Simulation summary

A (010) slab of α-lithium metaborate (thickness t = 4.4 Å) was studied in PBEsol (remark: doubtful: the cell's symmetry or starting geometry may have kept it from a lower structure), where its theoretical band gap equals 5.39 eV. As measured, bulk LiBO2 (P21/c) has an optical gap of 7.56 eV (vacuum-UV transmission cutoff).
AgTi2 (I4/mmm) was studied in LDA (VWN), where its theoretical band gap equals 0.00 eV.
geikielite (MgTiO3) (R-3) was studied in PBE, where its theoretical band gap equals 3.54 eV. Experiment gives it a band gap of 3.7 eV (298 K).
Within PBE+D3(BJ), Al2Ga3As3Sb2 (R3m) is found to have a theoretical band gap of 0.00 eV.
A (001) slab of C2/c ferrous metasilicate clinopyroxene (thickness t = 9.9 Å) was studied in PBE, where its theoretical band gap equals 0.23 eV.
A 2D slab of BiSbSeTe2 was studied in r²SCAN+rVV10, where its theoretical band gap equals 0.91 eV.
Zn2CdMgO4 (Amm2) was studied in GW (G0W0 from PBEsol), where its theoretical band gap equals 1.68 eV.
A film, in (110) orientation, of NiRuSi2 (thickness: approx. 8 Å) was studied in r²SCAN+rVV10, where its theoretical band gap equals 0.00 eV.
Within PBEsol+D3(BJ), the (100) surface of GaAl3 (P21/m) (19.9 Å film) is found to have a theoretical band gap of 0.00 eV.
The (11-20) surface of Zn4SSe2Te (P3m1) (8.0 Å film) was studied in HSE06@PBE, where its theoretical band gap equals 2.85 eV.
Within PBEsol, the (11-20) surface of Bi2Te3-type In2Te3 (R-3m) (6.4 Å film) is found to have a theoretical band gap of 0.00 eV. When bulk In2Te3 (sphalerite, high-temperature, F-43m) is measured, the band gap is 1.0 eV (298 K, approximate).
Within HSE06, a (100) slab of AlGa4PAs4 (I-4m2) (thickness t = 4.0 Å) is found to have a theoretical band gap of 2.35 eV.
Hf2SSe3 (C2/m) was studied in HSE06@PBE, where its theoretical band gap equals 1.14 eV. As measured, Hf2SSe3 (alloy, P-3m1) has a band gap of 1.35 eV (300 K, optical absorption edge).
A (100) slab of ordered Ge0.5Si0.5O2 (Pmn2_1) (thickness t = 5.6 Å) was studied in HSE06@PBE, where its theoretical band gap equals 4.65 eV.
wurtzite aluminum nitride (P6_3mc) was studied in GLLB-SC, where its theoretical band gap equals 6.25 eV. When it is measured, the band gap is 6.3 eV (wurtzite, 298 K).
CsSrBr3 (Cm) was studied in GW (G0W0 from PBE), where its theoretical band gap equals 6.60 eV.